Computed values

| Formula | Space group | Case | observed | Theory | Remark | Result |
|---|---|---|---|---|---|---|
| Cs2LiGaF6 | P-3m1 | neutral Li self-interstitial, supercell of 30 atoms | - | PBEsol | - | computed largest Eg near the Fermi energy 6.018 eV; computed highest occupied to lowest unoccupied eigenvalue gap 0.000 eV |
| NaLi2Sc3N3Cl3 | Cm | (010) surface, 5.0 Å film | - | HSEsol | - | computed minimum vertical band gap 3.079 eV |
| high quartz (SiO2) | - | - | SiO2 (amorphous, glass): formation enthalpy = -903.49 kJ/mol, or -3.1213 eV/atom | PBEsol | - | formation enthalpy -2.88 eV atom⁻¹ |
| LaCuOSe | P4/nmm | (100) surface, 6.0 Å film | - | r2SCAN | - | E_vac − E_VBM 3.30 eV |
| InGa2Sb3 | Imm2 | (010)-oriented surface, 6.7 Å thick film | - | PBE | doubtful: the gap is so narrow that the bands may be crossed or inverted | computed minimum vertical band gap 0.860 eV |
| ScAlO3 | R32 | - | ScAlO3 (Pnma): volume = 9.30 Å³/atom (293 K, diffraction) | PBEsol | - | mean atomic volume 10.0 Å³ per atom |
| M'-type YTaO4 | - | - | volume = 12.21 Å³/atom (diffraction) | r2SCAN | - | mean atomic volume 12.3 Å³ per atom |
| 1T-TaSe2 | P-3m1 | P substituting for Se, under -3% of biaxial strain in the (0001) plane, 5.56% P | - | PBE+D3(BJ) | - | unit-cell edge length a 3.337 Å; lattice constant c 6.209 Å; average of the 3 shortest interatomic distances from the doping site 2.460 Å; change in average atomic volume -0.634 % |